DFT results

PBEsol gives Fe3Ru2Pt4Ni3 in P2/m, monoclinic (remark: not the ground state) a calculated bandgap of 0.00 eV.
PBEsol gives MgBeCd2Te4 in P3m1, trigonal a calculated bandgap of 1.22 eV.
HSE06 predicts that MnPd8 in I4/mmm (spins alternating (101) planes) has a calculated bandgap of 0.00 eV.
HSE06 gives Y6IrO12 in R-3, rhombohedral (+4.5% [0001] uniaxial strain) a calculated bandgap of 2.09 eV.
PBEsol predicts that HfIr6Sn in P4/mmm has a calculated bandgap of 0.00 eV.
BEEF-vdW gives Rh3NiGa2 in P-3m1, trigonal (-2% [1-100] uniaxial strain) a calculated bandgap of 0.00 eV.
HSE06 predicts that Ba2RuCdO6 in Fm-3m, cubic (with the lattice vectors of Ba2RuZnO6) has a calculated bandgap of 0.00 eV.
PBEsol gives Hf3Ta2AlC2 in P3m1, trigonal a calculated bandgap of 0.00 eV.
r2SCAN predicts that Li4CoN2 in Immm, orthorhombic has a calculated bandgap of 0.15 eV.
PBEsol predicts that Pb3SnSe2Te2 in P4/mmm (-0.75% uniaxial strain along [110]) has a calculated bandgap of 0.00 eV.
HSE06+D3 gives thiourea (CH4N2S) phase VI (under an applied pressure of 4 GPa) a calculated bandgap of 4.13 eV.
HSE06 gives SrGaAlS4 in P4/nbm, tetragonal a calculated bandgap of 3.72 eV.
HSE06 gives Ba3SrFe2Se9 in P3m1, trigonal (remark: not the ground state) a calculated bandgap of 0.00 eV.
HISS gives MgZrF6 in P4/mmm, tetragonal (P4/mmm ordering, 33% unlike pairs) a calculated bandgap of 2.82 eV.
LDA gives LiCdPS4 in I-4 a calculated bandgap of 2.74 eV.
PBEsol+SOC predicts that CeCu3B2 in P6/mmm, hexagonal has a calculated bandgap of 0.00 eV.
AM05 predicts that TaNi2Al5 in I4/mmm, tetragonal has a calculated bandgap of 0.00 eV.
evGW0@r²SCAN gives Sn2HfF8 in C2/m, monoclinic a calculated bandgap of 6.74 eV.
HSE06 gives Ca2CoWO6 in P21/c, monoclinic (spin polarisation off) a calculated bandgap of 0.00 eV.
LDA gives NbAgCu4 in F-43m, cubic a calculated bandgap of 0.00 eV.
HSE06 predicts that Ti3VMo4Pd4 in P-1, triclinic has a calculated bandgap of 0.00 eV.
r2SCAN gives Sn2Ge5Te7 in R-3m, rhombohedral (+1% [0001] uniaxial strain) a calculated bandgap of 0.00 eV.
LDA gives C7H10N2O2 in P-1 (at 6 GPa) a calculated bandgap of 3.92 eV.
HSE06 gives Hf3Nb3Ir2 in Pmm2, orthorhombic a calculated bandgap of 0.00 eV.
mTASK gives C5FeO5 in C2/c (at 4 GPa) a calculated bandgap of 4.52 eV.
PBEsol predicts that B11 TiCu (strained +1.5% in shear between [110] and [001]) has a calculated bandgap of 0.00 eV.
HSE06 gives Zr2Ni12Si7 in P-3, trigonal ((11-20)-plane biaxial strain: -2.4%) a calculated bandgap of 0.00 eV.
HSE06 gives Cd2SnSSe2 in P-3m1, trigonal (with the lattice vectors of Pb2SnSSe2) a calculated bandgap of 0.58 eV.
HSE06 gives Cd2Hg4S3Se3 in P3m1, trigonal ((0001)-plane biaxial strain: +3.6%) a calculated bandgap of 0.40 eV.
PBEsol+DMFT predicts that NiTe2 in Cmcm has a calculated bandgap of 0.00 eV. As measured, NiTe2 (P-3m1) has a band gap of 0 eV (a metal, no gap).
HSE06 predicts that Ag2Al2STe3 in P1, triclinic has a calculated bandgap of 2.14 eV.
HSE06+D3 gives MgSn2O3 in C2/m (-1% biaxial strain in the (001) plane) a calculated bandgap of 2.29 eV.